Q: What does PET-OMat-S (machine-learned potential) give for AlAs$_{6}$Ga$_{5}$ (R3)?
A: The bulk modulus is 60 GPa.

Task: estimate the PBEsol result for Hf3VN4 (Pm-3m) (remark: doubtful).
Answer: bulk modulus 296 GPa

Task: estimate the SevenNet-0 (machine-learned potential) result for Mo$_{2}$N$_{3}$W (P$\bar{3}$m1).
Answer: bulk modulus 374 GPa

Q: What does PET-MAD-S 1.6 (machine-learned potential) give for InN$_{2}$Y (R$\bar{3}$m)?
A: The bulk modulus is 186 GPa.

Task: estimate the PBE result for rock salt AsGa.
Answer: bulk modulus 73 GPa
When AsGa (cubic, F-43m) is measured, the bulk modulus is 75 GPa.

Task: estimate the PBE result for L12 GeNi$_{3}$.
Answer: bulk modulus 189 GPa

Task: estimate the EAM (force field) result for AgPb (Pm-3m).
Answer: bulk modulus 67 GPa

Q: What does PET-OMAD-S (machine-learned potential) give for As$_{5}$In$_{6}$P (P3m1)?
A: The bulk modulus is 55 GPa.

Q: What does PET-OMAD-S (machine-learned potential) give for Sb (P6/mmm)?
A: The bulk modulus is 65 GPa.
As measured, Sb (R-3m) has a bulk modulus of 39.7 GPa.

Task: estimate the PET-OMat-S (machine-learned potential) result for La$_{2}$N$_{4}$NbTa (P$\bar{6}$m2).
Answer: bulk modulus 205 GPa

Q: What does PET-OMAD-S (machine-learned potential) give for Ag$_{3}$Al$_{2}$Cu$_{3}$ (Pm)?
A: The bulk modulus is 122 GPa.

Task: estimate the r2SCAN result for hcp Pd (P63/mmc).
Answer: bulk modulus 184 GPa
In the lab, Pd (fcc, Fm-3m) shows a bulk modulus of 180 GPa.

Q: What does PET-OMat-S (machine-learned potential) give for ZnSe (P42/mnm)?
A: The bulk modulus is 52 GPa.
Experiment gives ZnSe (zincblende, F-43m) a bulk modulus of 62 GPa (ultrasonic).

Task: estimate the PBE result for InSb.
Answer: bulk modulus 38 GPa
As measured, it has a bulk modulus of 46.6 GPa (300 K, from measured elastic constants).

Task: estimate the MACE-MPA-0 (machine-learned potential) result for Eu2InAl3 (R-3m).
Answer: bulk modulus 46 GPa

Q: What does SevenNet-l3i5 (machine-learned potential) give for O$_{4}$SiTe (Cmmm)?
A: The bulk modulus is 234 GPa.

Q: What does PET-MAD-S 1.6 (machine-learned potential) give for BaF$_{2}$I$_{2}$Mg (Cm)?
A: The bulk modulus is 28 GPa.

Q: What does PBEsol give for AlInN$_{4}$Sc$_{2}$ (C2/m)?
A: The bulk modulus is 204 GPa.

Task: estimate the r2SCAN result for delta′-NNb.
Answer: bulk modulus 334 GPa
Measurements on NNb (hexagonal epsilon, P63/mmc) find a bulk modulus of 373 GPa (ceramic, 300 K, ultrasonic measurements).

Task: estimate the PBEsol result for BaClSbSr (P4/mmm) (on the lattice of BaSrAsCl).
Answer: bulk modulus 49 GPa

Task: estimate the PET-MAD-S 1.6 (machine-learned potential) result for wurtzite MgS (P6$_{3}$mc).
Answer: bulk modulus 58 GPa
When MgS (Fm-3m) is measured, the bulk modulus is 78.9 GPa.

Q: What does EAM (force field) give for Fe$_{9}$Ni (P$\bar{6}$m2)?
A: The bulk modulus is 110 GPa.

Task: estimate the PBE result for ordered Al$_{0.5}$Ga$_{0.5}$As (Pmn2$_{1}$).
Answer: bulk modulus 63 GPa

Q: What does MACE-MPA-0 (machine-learned potential) give for Pd2Ni6GeSi7 (Pm)?
A: The bulk modulus is 154 GPa.

Q: What does PBEsol give for SrMg2N2 (P4mm)?
A: The bulk modulus is 77 GPa.

Task: estimate the PET-OMat-S (machine-learned potential) result for MnPd$_{2}$Sb (Pm$\bar{3}$m).
Answer: bulk modulus 113 GPa

Task: estimate the r2SCAN result for BrK (Fm$\bar{3}$m) (on the lattice of KI).
Answer: bulk modulus 5 GPa
Measurements on unstrained BrK (NaCl structure, Fm-3m) find a bulk modulus of 14.64 GPa (ultrasonic).

Task: estimate the PBE result for B2 HfCo (Pm-3m) (remark: not the ground state).
Answer: bulk modulus 163 GPa

Task: estimate the PET-OMAD-S (machine-learned potential) result for Cd$_{3}$S$_{3}$Se$_{2}$Zn$_{2}$ (Cm).
Answer: bulk modulus 61 GPa

Task: estimate the SevenNet-0 (machine-learned potential) result for Ag$_{2}$LuNiO$_{4}$ (C2/m).
Answer: bulk modulus 102 GPa

Q: What does PBE+D3(BJ) give for Al$_{2}$NP (P$\bar{4}$m2) (on the lattice of Ga2NP)?
A: The bulk modulus is 94 GPa.

Q: What does PBE+D3 give for O$_{2}$SnZn (P4mm) (remark: doubtful: the cell is unstable against strain in DFT)?
A: The bulk modulus is 45 GPa.